compound, symmetry, case, functional, remark, result, measured
Al4 Ni3 Pt1, P4/mmm, -, PW91, -, DOS within ~0.2 eV of EF 0.393 states/eV per atom, -
As2 Cl2 Ge1 Si1, Pmm2, -, r2SCAN+D3(BJ), -, length of lattice vector a 3.630 Å; cell length b 3.692 Å; lattice constant c 11.39 Å; density 3.497 g/cm3; mean NN distance 2.335 Å, -
Hf1 O4 Ti1, Cmmm, on the lattice of SnHfO4, GW (G0W0@PBE), -, calculated Eg (direct) 3.445 eV, -
Hf1 O6 Pb1 Sr2, Pmm2, on the lattice of Sr2HfTiO6, GGA-PBE, -, calculated E_gap 1.69 eV, -
cubic barium titanate, Pm-3m, -, rigid-ion Morse (force field), without LO-TO splitting, highest phonon wavenumber at q = 0 (without LO–TO splitting) 644 cm⁻¹, "BaTiO3 (P4mm): highest zone-centre phonon 515 cm⁻¹ (single crystal, Raman)"
CdZnSSe, P3m1, -, LDA, -, calculated E_gap 0.57 eV, "Cd0.5Zn0.5S0.5Se0.5 (wurtzite, P63mc): band gap 2.43 eV (film, 300 K, optical transmission)"
hafnium oxide, Pca21, -, GW (G0W0@PBEsol), -, calculated Eg (direct) 6.338 eV, "HfO2 (monoclinic, P21/c): smallest direct gap 5.61 eV (powder, 300 K, diffuse reflectance)"
As3 B1 Ga1 In1, P63mc, -, PBE+D3(BJ), -, formation energy per atom 0.24 eV atom⁻¹, -
Ba1 O6 Sc2 Ti1, Imm2, -, GGA-PBEsol, -, bulk modulus B0 137 GPa, -
CuMnOS, Pm, -, PET-OMat-S (machine-learned potential), doubtful, bulk modulus B0 77 GPa, -
Co1 Ni1 Si4, R-3m, at 2.5 GPa, r²SCAN, -, DOS within ~0.2 eV of EF 0.163 states/eV per atom, -
As1 Bi4 Br1 O4, C2/m, at 2 GPa, r²SCAN, -, calculated Eg (direct) 0.476 eV, -